First-principles data

RPBE run on orthorhombic CuGeO₃ (remark: it relaxed far from the starting structure; of the electrons alone, at long wavelengths) finished: optical index n = 2.06, double refraction = 0.968
r²SCAN+rVV10 run on SmPd₂Al₃ in P6/mmm finished: average volume per atom = 17.6 Å^3/atom [measured: volume 17.76 Å³/atom (diffraction)]
r2SCAN run on chalcopyrite ZnSnAs2 in I-42d finished: rigidity modulus μ of the isotropic aggregate = 35.6 GPa, Young's modulus (isotropic average) = 89.8 GPa, polycrystalline Poisson's ratio ν = 0.260, elastic stiffness c11 = 93.3 GPa, elastic stiffness c12 = 46.7 GPa, elastic stiffness c13 = 46.3 GPa [measured: Young's modulus 98 GPa]
PBE0 run on ilmenite NaBiO3 in R-3, on the r2SCAN structure finished: computed bandgap energy = 3.36 eV [measured: band gap 2.53 eV]
PBEsol run on CdSiO3 in P21/c finished: average volume per atom = 12.7 Å^3/atom [measured: volume 12.62 Å³/atom (293 K, diffraction)]
revPBE+D3 run on BaMnO₃ in P6₃mc (remark: in its own antiferromagnetic order) finished: magnetic moment = 0.00 Bohr magnetons per atom
RPBE run on γ-WO₃ finished: computed minimum direct energy gap = 1.47 eV [measured: smallest direct gap 3.5 eV (direct optical gap, photoelectrochemical)]
PBE run on cubic NbN finished: rigidity modulus μ of the isotropic aggregate = 128 GPa, Young's modulus (isotropic average) = 338 GPa, polycrystalline Poisson's ratio ν = 0.318, elastic stiffness c11 = 669 GPa, elastic stiffness c12 = 130 GPa, elastic stiffness c13 = 130 GPa [measured: shear modulus 165 GPa (Voigt average of elastic constants measured by neutron scattering), Young's modulus 360 GPa (cubic, 298 K), Poisson's ratio 0.26 (sound velocity), C11 608 GPa (295 K, neutron scattering), C12 134 GPa (295 K, neutron scattering)]